LiTiPd<sub>2</sub> (Fm-3m, cubic) by PBEsol -> calculated energy band gap 0.00 eV
ErTeI (Pmmn) by HSE06 (remark: 4f levels left out) -> calculated energy band gap 1.83 eV
Tl4OCl2 (I-42m) by HSE06 -> calculated energy band gap 1.62 eV
Ac<sub>3</sub>GaO<sub>6</sub> (P2<sub>1</sub>/c, monoclinic) by DD-r2SCANH with spin-orbit coupling -> calculated energy band gap 5.84 eV
perovskite cesium calcium fluoride by HSE06 -> calculated energy band gap 9.24 eV
CuC<sub>4</sub>N<sub>3</sub> (Fdd2, orthorhombic) by DD-r2SCANH with spin-orbit coupling -> calculated energy band gap 5.47 eV
Si<sub>2</sub>O(PO<sub>4</sub>)<sub>2</sub> (P-1, triclinic) by r²SCAN -> calculated energy band gap 6.48 eV
orthorhombic perovskite SZO (Pnma, orthorhombic) by G0W0 with spin-orbit coupling -> calculated energy band gap 5.92 eV
Zn<sub>3</sub>WN<sub>4</sub> (P-43m, cubic), start: r²SCAN by GW (G₀W₀@r2SCAN) -> calculated energy band gap 3.15 eV [experimental value: Zn3WN4 (Pmn21): band gap 4.0 eV (powder, diffuse reflectance)]
gallium trichloride (R-3c, rhombohedral) by HSE06 -> calculated energy band gap 2.89 eV
AcHO (R-3m, rhombohedral) by r²SCAN -> calculated energy band gap 3.67 eV
NaSn<sub>2</sub>N<sub>3</sub> (Cmc2<sub>1</sub>, orthorhombic) by HSE06 -> calculated energy band gap 1.89 eV
CsZnAs (C2/m) by HSE06 -> calculated energy band gap 1.77 eV
NbS<sub>2</sub>ICl (P-1, triclinic) by HSE06 -> calculated energy band gap 2.31 eV
antifluorite rubidium monoxide by HSE06 -> calculated energy band gap 2.78 eV
cesium dibromochloride (Pmc2<sub>1</sub>, orthorhombic) by evGW0 -> calculated energy band gap 4.91 eV